zinc-blende Si0.5Ge0.5(110) surface, H-capped slab of thickness 21.5 Å | LAK | calculated smallest direct gap: 1.395 eV
MoSSe in P-3m1, sheet, 2 layers | HSE06@PBE | calculated smallest direct gap: 2.279 eV
ordered Mg0.25Zn0.75O(11-20) surface in P3m1, t_film = 6.6 Å | HSE06@PBE | calculated smallest direct gap: 3.479 eV [measured: Mg0.25Zn0.75O (alloy, wurtzite, P63mc): band gap 3.8 eV (film, 300 K, optical absorption)]
bromellite (beryllium oxide), (11-20) surface plane, t_film = 5.4 Å | PBE0@PBE | calculated smallest direct gap: 8.233 eV [measured: bulk BeO (wurtzite, P63mc): band gap 10.5 eV (approximate value)]
Cd1 Mg1 S4 Zn2 in R3m | DFT-PBEsol | calculated smallest direct gap: 1.591 eV
mercury telluride (HgTe) in P3221, (10-10) surface plane, t_film = 13.7 Å | HSE06@PBE | calculated smallest direct gap: 1.264 eV [measured: bulk HgTe (F-43m): band gap 0 eV (a semimetal, at an unstated temperature)]
vacancy-ordered double perovskite cesium tin(IV) iodide(111) surface, t_film = 13.9 Å | PBE+D3 | calculated smallest direct gap: 0.398 eV
Al2 In1 N2 P1(11-20) surface in P3m1, t_film = 5.2 Å | DFT-PBEsol | calculated smallest direct gap: 0.775 eV
ordered In0.5Ga0.5Se in P-3m1, 2D sheet, 1-layer-thick film | HSE06@PBE | calculated smallest direct gap: 2.429 eV
LiCuS in P63/mmc, (11-20) surface, 7.8 Å film | DFT-PBE | calculated smallest direct gap: 2.260 eV
2H-aluminum nitride(11-20) surface, t_film = 6.3 Å | r2SCAN+D4 | calculated smallest direct gap: 3.384 eV [measured: bulk AlN (2H, P63mc): band gap 6.2 eV (300 K)]
Ge1 S1 Se1 Sn1 in Pm, 2D sheet, 2 monolayers | HSE06@PBE | calculated smallest direct gap: 1.622 eV